Simulation summary

GGA-PBE predicts that Na2PtC2 (P-3m1) has a V/N of 18.8 Å³ per atom.

rigid-ion Morse (force field) gives Sr2ZrO4 (Pbam) (-0.5% biaxial strain in the (010) plane) a V/N of 15.4 Å³ per atom.

GGA-PBE gives Ga2S2Se (Imm2) (-1.2% biaxial strain in the (100) plane) a V/N of 23.5 Å³ per atom.

PET-OMat-S (machine-learned potential) predicts that Ge7Si5 (P3m1) has a V/N of 22.3 Å³ per atom.

r²SCAN predicts that FeB4 (Pnnm) (at 2.5 GPa) has a V/N of 7.1 Å³ per atom. In experiments on FeB4 (Pnnm) at ambient pressure, the volume is 7.28 Å³/atom (diffraction).

GFN1-xTB (tight binding) predicts that wurtzite AlAs (P6_3mc) has a V/N of 21.7 Å³ per atom. Experiment gives AlAs (F-43m) a volume of 22.67 Å³/atom (diffraction).

PET-OMAD-S (machine-learned potential) predicts that wurtzite GaAs (P63mc) has a V/N of 22.7 Å³ per atom. In the lab, GaAs (F-43m) shows a volume of 22.59 Å³/atom (diffraction).

GGA-PBE predicts that ZnSnO3 (R3c) (-0.75% uniaxial strain along [0001]) has a V/N of 11.7 Å³ per atom.